First-principles data

Sr2H3I (space group P-3m1)
functional: r2SCAN+rVV10
mean atomic volume: 19 Å³/atom

monoclinic perovskite bismuth scandate
functional: r2SCAN+rVV10
magnetization M: 0.0 Bohr magnetons per atom

Ag₂ZnSiO₄ (space group Pc)
functional: r2SCANh
mean atomic volume: 13 Å³/atom
experiment: volume = 12.98 Å³/atom (diffraction)

K₄SeCl₂ (space group I4₁/amd)
functional: r2SCAN+rVV10
ρ_calc: 2.16 g/cm3
decomposition energy (negative if stable): 39 meV atom⁻¹
cohesion energy: 3.11 eV per atom

ZrNi₂B₂ (103) (space group I4/mmm), slab: large
functional: RPBE
E_ad of N using RPBE: -1.76 eV

CsSmGeSe₄ (space group P2₁2₁2₁)
functional: HSEsol
remark: 4f moments left out
magnetization M: 0.0 Bohr magnetons per atom

Li₈Mg₄₈Sc₇GaO₆₄ (space group I4/mmm)
functional: DFT-r2SCAN
ρ_calc: 3.66 g/cm3
decomposition energy (negative if stable): 25 meV atom⁻¹
cohesion energy: 5.39 eV per atom

Nb₄₈Si₁₅P (110) (space group P1)
functional: DFT-r2SCAN
surface formation energy: 2.2 J/m2

Gd7Ti8O26 (space group P1)
functional: r2SCAN+U
remark: the magnetic order is undecided
magnetization M: 0.2 Bohr magnetons per atom

Bi15GaZr16O56 (space group R-3m)
functional: DFT-r2SCAN
formation enthalpy: -2.6 eV per atom

La3MgAlS7 (space group P63)
functional: DFT-r2SCAN
formation enthalpy: -2.2 eV per atom

LuPdGa2 (space group Cmcm), (170) surface
functional: DFT-r2SCAN
work function: 3.7 eV

YWO₄ (space group Cmmm)
functional: r2SCAN+U
ρ_calc: 7.13 g/cm3
decomposition energy (negative if stable): 74 meV atom⁻¹

Co3Al2Si (space group P-3m1), (10-10) surface
functional: DFT-r2SCAN
surface formation energy: 2.4 J/m2

Ag₄In₄PoO₄(SeO₄)₇ (space group Cm)
functional: r2SCANh
mean atomic volume: 15 Å³/atom

Y₅Mo₂O₁₂ (space group C2)
functional: r2SCAN+U+rVV10
theoretical lowest direct bandgap: 1.23 eV

CsCuZrSe₃ (space group Cmcm)
functional: r2SCAN+rVV10
static dielectric constant: 78

Zr₂GeTe (space group P6₃/mmc)
functional: r2SCAN+rVV10
surface energy of the most stable facet and termination: 0.58 J/m2
WF of the most easily formed facet in its most stable termination: 5.37 eV

Ba₇MgGe₈O₂₄ (space group P1)
functional: DFT-HSE06
theoretical electronic band gap: 5.2 eV

K₂TiS₃ (space group C2/c)
functional: r2SCAN+rVV10
bulk modulus K: 31 GPa

ZrFe₃Ge₂ (space group P6/mmm)
functional: DFT-r2SCAN
bulk modulus K: 149 GPa

Sc₆Cu₂O (001) (space group P2₁/c)
functional: DFT-r2SCAN
work function: 3.2 eV

Na2AgIn2 (space group R-3m), (11-23) surface
functional: DFT-r2SCAN
surface formation energy: 0.4 J/m2

ordered AgCd₀.₅Zn₀.₅ (102) (space group P4/mmm)
functional: r2SCAN+rVV10
surface formation energy: 1.1 J/m2

CaMgS2 (space group R-3m)
functional: EOM-CCSD
mean photon energy of the F-centre absorption band by equation-of-motion CCSD: 3.35 eV
EOM-CCSD excitation energy of the lowest F-center sub-band: 3.33 eV
F-center band splitting (EOM-CCSD): 0.04 eV

HfTi₄N₄ (space group I4/m)
functional: r2SCAN+rVV10
modulus of rigidity: 142 GPa
modulus of elasticity: 360 GPa

Ti₆AlSn (space group P6̄m2)
functional: DFT-r2SCAN
modulus of rigidity: 39 GPa
modulus of elasticity: 106 GPa

TiGeSi (010) (space group Cmcm), sites: 1
functional: RPA, on RPBE's structures
fluorine adsorption energy in the random phase approximation: -0.49 eV

anti-CdI2-type Ti2O (space group P-3m1)
functional: r2SCAN, from the Fermi surface
average plasma frequency: 3.79 eV

CsCl-type TaRu
functional: DFT-r2SCAN
ρ_calc: 14.84 g/cm3
cohesion energy: 7.46 eV per atom
DOS at the Fermi level: 0.993 per eV per atom
experiment: TaRu (L1_0, P4/mmm): density = 14.83 g/cm³

BaSb₂O₄ (100) (space group C2/m)
functional: r2SCAN+rVV10
semi-local DFT electron affinity (EA): 2.22 eV
depth of the valence band maximum below the vacuum level in semilocal DFT: 5.58 eV

Y₄ScIn₃(AsO₄)₈ (space group I4̄2m)
functional: B3LYP
formation enthalpy: -2.1 eV per atom